First-principles data

Crystal & Symmetry & System & experiment & Method & Computed energy band gap [eV] \\
\hline
FeIn$_{31}$O$_{32}$ & I4mm & - & - & HSEsol & 1.62 \\
Sr$_2$SiSe$_4$ & Ama2 & - & - & DD-RSH-CAM with spin-orbit coupling & 3.98 \\
Ga7Al8Sb17 & P1 & no spin & - & HSEsol & 0.49 \\
SrAl$_2$Te$_4$ & P4/nbm & - & - & DFT-HSE06 & 2.16 \\
Ca$_3$As$_4$ & Fdd2 & - & - & DFT-HSE06 & 0.98 \\
Y$_6$Bi$_{17}$NbO$_{36}$ & P1 & - & - & DFT-HSE06 & 1.66 \\
monoclinic ZnWO$_4$ & - & - & - & DFT-HSE06 & 4.40 \\
Hg$_4$TeSe$_3$ & Pmm2 & - & - & HSE06+D3 & 0.00 \\
Sr17Cu18AuP18 & C2 & - & - & DFT-r2SCAN & 0.00 \\
orthorhombic ZnSb & Pbca & - & band gap 0.5 eV & r2SCANh & 0.73 \\
Zn4ZrTi5O16 & Cm & - & - & r2SCANh & 3.68 \\
HfTaN$_3$ & Pnma & - & - & DFT-HSE06 & 0.54 \\
Zn$_4$BeS$_5$ & I$\bar{4}$ & - & - & DFT-HSE06 & 3.87 \\
Ag$_{16}$Sn$_7$TaTe$_{16}$Se$_8$ & Pm & - & - & r2SCAN+rVV10 & 0.00 \\
NaBi$_5$O$_8$ & P$\bar{1}$ & - & - & DFT-HSE06 & 3.24 \\
BaZrN$_2$ & P4/nmm & - & band gap 1.97 eV (polycrystal, optical absorption edge) & DFT-HSE06 & 2.07 \\
ScMoO$_4$ & P2/c & - & - & DFT-HSE06 & 1.65 \\
Ag8Hg3Ge4RuTe8S8 & C2 & - & - & DFT-HSE06 & 0.54 \\
Ag$_8$Zn$_2$In & C2/m & - & - & DFT-r2SCAN & 0.00 \\
Ag3ZnF6 & P21/c & - & - & DFT-HSE06 & 1.65 \\
AgCd$_2$AlO$_4$ & I$\bar{4}$2m & - & - & r2SCANh & 1.10 \\
MgCrO4 & Cmcm & - & - & DD-r2SCANH & 5.09 \\
BiGe$_3$Te$_6$ & P2$_1$/m & - & - & DFT-HSE06 & 0.00 \\
Bi$_2$OS$_2$ & P4/nmm & start: r²SCAN & optical gap 0.99 eV (from a Tauc plot that assumes a direct transition, at an unstated temperature, by diffuse reflectance, on a powder) & GW (G0W0 from r2SCAN) & 1.29 \\